DFT results

crystal	symmetry	system	method	remark	result	measured
cubic BAs	-	-	DFT-PBE	-	Voigt–Reuss–Hill shear modulus 124.9 GPa; Hill-averaged Young's modulus 284.9 GPa; elastic constant C11 266.4 GPa; elastic constant C12 64.72 GPa; elastic constant C44 144.2 GPa	shear modulus 128 GPa (cubic), Young's modulus 388 GPa (cubic, single crystal), C11 285 GPa (zinc blende, single crystal, surface acoustic waves and picosecond ultrasonics), C12 79.5 GPa (cubic, single crystal, 298 K), C44 149 GPa (cubic, single crystal, 298 K)
GeO2	No. 9	-	DFT-PBEsol	-	Voigt–Reuss–Hill shear modulus 12.09 GPa; Hill-averaged Young's modulus 31.17 GPa; Poisson's ratio (Voigt–Reuss–Hill average) 0.289; isotropic aggregate VP 3.381 km/s; S-wave velocity of the polycrystalline material 1.843 km/s	GeO2 (amorphous): Young's modulus 43 GPa, Poisson's ratio 0.192, transverse speed of sound 2.21 km/s (290 K); GeO2 (amorphous, vitreous): shear modulus 18.1 GPa (298 K); GeO2 (rutile, P42/mnm): longitudinal speed of sound 8.56 km/s (293 K, Hill average of single-crystal elastic constants, ultrasonic pulse)
Al4P3As	P-4m2	-	GFN1-xTB (tight binding)	-	Voigt–Reuss–Hill shear modulus 35.47 GPa; Hill-averaged Young's modulus 90.93 GPa; elastic constant C11 124.8 GPa; elastic constant C12 29.93 GPa; elastic constant C13 53.92 GPa; elastic constant C33 100.2 GPa	-
chalcopyrite InLiTe2	-	-	PET-OMAD-S (machine-learned potential)	-	Voigt–Reuss–Hill shear modulus 12.01 GPa; Hill-averaged Young's modulus 31.36 GPa; elastic constant C11 36.53 GPa; elastic constant C12 20.98 GPa; elastic constant C13 21.82 GPa; elastic constant C33 39.87 GPa	-
Al2ScN3	No. 119	ε_[110] = -0.5%, uniaxial	DFT-PBEsol	-	Voigt–Reuss–Hill shear modulus 69.25 GPa; Hill-averaged Young's modulus 184.1 GPa; energy difference ΔE with respect to the unstrained lattice 0.108 meV/atom; uniaxial tensile stress (negative in compression) -0.573 GPa; Poisson's ratio (Voigt–Reuss–Hill average) 0.330	-
Li4K4Te3S	No. 107	-	PET-OMAD-S (machine-learned potential)	-	Voigt–Reuss–Hill shear modulus 13.16 GPa; Hill-averaged Young's modulus 32.17 GPa; max. Γ phonon freq. (computed cell) 356.1 cm-1; alloy formation enthalpy from the P4/nmm parent compounds KLiTe and KLiS 18.95 meV/atom; Poisson's ratio (Voigt–Reuss–Hill average) 0.222; isotropic aggregate VP 3.479 km/s	-
InN	-	ε_[11-20] = +3.6%, uniaxial	DFT-PBEsol	-	Voigt–Reuss–Hill shear modulus 54.24 GPa; Hill-averaged Young's modulus 142.5 GPa; energy difference ΔE with respect to the unstrained lattice 8.753 meV/atom; uniaxial tensile stress (negative in compression) 5.221 GPa; Poisson's ratio (Voigt–Reuss–Hill average) 0.313; isotropic aggregate VP 5.390 km/s	-
ordered MgSe0.5S0.5	No. 123	-	DFT-PBEsol	-	Voigt–Reuss–Hill shear modulus 49.10 GPa; Hill-averaged Young's modulus 119.8 GPa; max. Γ phonon freq. (computed cell) 264.9 cm-1; alloy formation enthalpy from the Fm-3m parent compounds MgS and MgSe 21.89 meV/atom; Poisson's ratio (Voigt–Reuss–Hill average) 0.221; isotropic aggregate VP 6.234 km/s	-
MoWC	No. 160	-	PET-OMat-S (machine-learned potential)	-	Voigt–Reuss–Hill shear modulus 109.0 GPa; Hill-averaged Young's modulus 289.7 GPa; elastic constant C11 437.5 GPa; elastic constant C12 164.7 GPa; elastic constant C13 214.7 GPa; elastic constant C33 482.3 GPa	-
alpha-Ga2O3	No. 167	under 12 GPa pressure	PET-OMAD-S (machine-learned potential)	-	Voigt–Reuss–Hill shear modulus 108.9 GPa; Hill-averaged Young's modulus 287.4 GPa; elastic constant C11 446.0 GPa; elastic constant C12 212.7 GPa; elastic constant C13 174.7 GPa; elastic constant C33 386.2 GPa	Ga2O3 (C2/m) at ambient pressure: shear modulus 79.9 GPa (single crystal, resonant ultrasound spectroscopy); Ga2O3 (R-3c): Young's modulus 283.4 GPa (film, (0001) face, nanoindentation)
ordered PtTe0.5S0.5	No. 69	-	DFT-PBEsol	-	Voigt–Reuss–Hill shear modulus 17.42 GPa; Hill-averaged Young's modulus 49.42 GPa; max. Γ phonon freq. (computed cell) 338.9 cm-1; Poisson's ratio (Voigt–Reuss–Hill average) 0.419; isotropic aggregate VP 3.459 km/s; S-wave velocity of the polycrystalline material 1.293 km/s	-
RbO3I	No. 160	-	DFT (r2SCAN)	-	Voigt–Reuss–Hill shear modulus 17.30 GPa; Hill-averaged Young's modulus 42.92 GPa; elastic constant C11 53.89 GPa; elastic constant C12 17.89 GPa; elastic constant C13 16.89 GPa	-
YNaSe2	No. 166	-	DFT-PBEsol	-	Voigt–Reuss–Hill shear modulus 26.49 GPa; Hill-averaged Young's modulus 65.50 GPa; elastic constant C11 91.87 GPa; elastic constant C12 24.33 GPa; elastic constant C13 22.66 GPa	-
B4As3N	P-43m	-	PET-OMAD-S (machine-learned potential)	-	Voigt–Reuss–Hill shear modulus 135.6 GPa; Hill-averaged Young's modulus 322.4 GPa; max. Γ phonon freq. (computed cell) 829.5 cm-1; alloy formation enthalpy from the F-43m parent compounds BN and BAs 427.3 meV/atom; Poisson's ratio (Voigt–Reuss–Hill average) 0.189; empirical-model Hv 20.48 GPa	-
IrCuAl2	P4/mmm	-	PET-OMat-S (machine-learned potential)	-	Voigt–Reuss–Hill shear modulus 64.23 GPa; Hill-averaged Young's modulus 169.9 GPa; elastic constant C11 237.2 GPa; elastic constant C12 110.4 GPa; elastic constant C13 142.8 GPa; elastic constant C33 174.6 GPa	-
ordered Sc0.5In0.5N	No. 123	1:1 superlattice	DFT-PBEsol	-	Voigt–Reuss–Hill shear modulus 121.0 GPa; Hill-averaged Young's modulus 300.6 GPa; Poisson's ratio (Voigt–Reuss–Hill average) 0.242; isotropic aggregate VP 7.371 km/s; S-wave velocity of the polycrystalline material 4.298 km/s; θD from elastic constants 621.7 K	-
GaN	-	+0.8% (11-20) biaxial strain	DFT-PBEsol	-	Voigt–Reuss–Hill shear modulus 106.6 GPa; Hill-averaged Young's modulus 267.2 GPa; energy difference ΔE with respect to the unstrained lattice 1.323 meV/atom; Poisson's ratio (Voigt–Reuss–Hill average) 0.254; isotropic aggregate VP 7.307 km/s	unstrained GaN (P63mc): shear modulus 123 GPa (isotropic average of measured elastic constants), Young's modulus 323 GPa (single crystal, 298 K), Poisson's ratio 0.183 (298 K); unstrained GaN (wurtzite, P63mc): longitudinal speed of sound 8 km/s
TaW7	No. 200	-	DFT-PBEsol	-	Voigt–Reuss–Hill shear modulus 124.6 GPa; Hill-averaged Young's modulus 328.5 GPa; elastic constant C11 593.3 GPa; elastic constant C12 154.5 GPa; elastic constant C44 83.74 GPa; Poisson's ratio (Voigt–Reuss–Hill average) 0.318	-
InI	No. 194	-	MACE-MPA-0 (machine-learned potential)	doubtful: it relaxed to a cell whose proportions differ from the given one's by over 8%	Voigt–Reuss–Hill shear modulus 5.34 GPa; Hill-averaged Young's modulus 14.30 GPa; elastic constant C11 18.14 GPa; elastic constant C12 11.53 GPa; elastic constant C13 13.77 GPa; elastic constant C33 21.10 GPa	-
matlockite PbFCl	-	-	PET-OMAD-S (machine-learned potential)	-	Voigt–Reuss–Hill shear modulus 19.60 GPa; Hill-averaged Young's modulus 52.45 GPa; elastic constant C11 83.05 GPa; elastic constant C12 42.93 GPa; elastic constant C13 42.83 GPa; elastic constant C33 66.27 GPa	-
oldhamite (CaS)	-	-	DFT-PBEsol	-	Voigt–Reuss–Hill shear modulus 41.87 GPa; Hill-averaged Young's modulus 102.4 GPa; elastic constant C11 138.8 GPa; elastic constant C12 22.99 GPa; elastic constant C44 33.62 GPa; Poisson's ratio (Voigt–Reuss–Hill average) 0.223	-
KLaO2	R-3m	-	DFT-PBEsol	-	Voigt–Reuss–Hill shear modulus 38.14 GPa; Hill-averaged Young's modulus 97.16 GPa; elastic constant C11 166.8 GPa; elastic constant C12 59.36 GPa; elastic constant C13 32.63 GPa	-
NbHfN	No. 156	-	MACE-MPA-0 (machine-learned potential)	-	Voigt–Reuss–Hill shear modulus 81.95 GPa; Hill-averaged Young's modulus 217.2 GPa; elastic constant C11 379.5 GPa; elastic constant C12 122.6 GPa; elastic constant C13 129.0 GPa; elastic constant C33 346.2 GPa	-
CdS	No. 36	-	PET-OMAD-S (machine-learned potential)	-	Voigt–Reuss–Hill shear modulus 16.58 GPa; Hill-averaged Young's modulus 45.57 GPa; Poisson's ratio (Voigt–Reuss–Hill average) 0.374; isotropic aggregate VP 4.120 km/s; S-wave velocity of the polycrystalline material 1.850 km/s; θD from elastic constants 213.2 K	CdS (hexagonal, P63mc): shear modulus 15 GPa (polycrystal, 293 K), Young's modulus 42 GPa (polycrystal, 293 K), Poisson's ratio 0.38 (polycrystal, 293 K); CdS (hexagonal, class 6mm, P63mc): transverse speed of sound 1800 m/s, or 1.8 km/s (piezoelectrically stiffened shear mode v4D); CdS (wurtzite, P63mc): longitudinal speed of sound 4.24 km/s, Debye temperature 219.32 K (from elastic constants)
MgGeN2	R-3m	+0.8% uniaxial strain along [0001]	DFT-PBEsol	-	Voigt–Reuss–Hill shear modulus 149.6 GPa; Hill-averaged Young's modulus 356.3 GPa; elastic constant C11 450.9 GPa; elastic constant C12 112.5 GPa; elastic constant C13 45.94 GPa	-
Rb2SiF6	Fm-3m	-	DFT-PBEsol	-	Voigt–Reuss–Hill shear modulus 8.94 GPa; Hill-averaged Young's modulus 23.45 GPa; elastic constant C11 32.10 GPa; elastic constant C12 15.10 GPa; elastic constant C44 9.24 GPa	-
LuCo3B2	P6/mmm	-	PET-OMAD-S (machine-learned potential)	-	Voigt–Reuss–Hill shear modulus 116.5 GPa; Hill-averaged Young's modulus 296.8 GPa; elastic constant C11 374.4 GPa; elastic constant C12 109.9 GPa; elastic constant C13 164.0 GPa; elastic constant C33 340.2 GPa	-
antifluorite SnMg2	No. 225	-	DFT-PBE	doubtful: differences from other cells or methods may come from unequal k-meshes, smearings or other settings	Voigt–Reuss–Hill shear modulus 27.71 GPa; Hill-averaged Young's modulus 68.02 GPa; elastic constant C11 74.27 GPa; elastic constant C12 25.26 GPa; elastic constant C44 30.07 GPa; Poisson's ratio (Voigt–Reuss–Hill average) 0.228	shear modulus 34.2 GPa (Voigt average from measured stiffnesses), C11 82.4 GPa (sound velocities), C12 20.8 GPa, C44 36.6 GPa (sound velocities)
Al2GaAs3	No. 119	-	DFT-PBEsol	-	Voigt–Reuss–Hill shear modulus 40.58 GPa; Hill-averaged Young's modulus 102.3 GPa; Poisson's ratio (Voigt–Reuss–Hill average) 0.261; empirical-model Hv 6.128 GPa; isotropic aggregate VP 5.453 km/s	-
AlRu2Ta3	No. 123	-	MACE-MPA-0 (machine-learned potential)	-	Voigt–Reuss–Hill shear modulus 77.21 GPa; Hill-averaged Young's modulus 203.7 GPa; elastic constant C11 335.8 GPa; elastic constant C12 147.1 GPa; elastic constant C13 132.8 GPa; elastic constant C33 228.5 GPa	-
ordered K0.75Na0.25Cl	No. 221	-	DFT-PBEsol	-	Voigt–Reuss–Hill shear modulus 10.86 GPa; Hill-averaged Young's modulus 27.64 GPa; max. Γ phonon freq. (computed cell) 173.8 cm-1; alloy formation enthalpy from the Fm-3m parent compounds NaCl and KCl 27.94 meV/atom; Poisson's ratio (Voigt–Reuss–Hill average) 0.272; isotropic aggregate VP 4.108 km/s	-
antifluorite Rb2Te	-	-	DFT-PBE	-	Voigt–Reuss–Hill shear modulus 5.50 GPa; Hill-averaged Young's modulus 14.22 GPa; elastic constant C11 19.64 GPa; elastic constant C12 7.28 GPa; elastic constant C44 5.09 GPa	-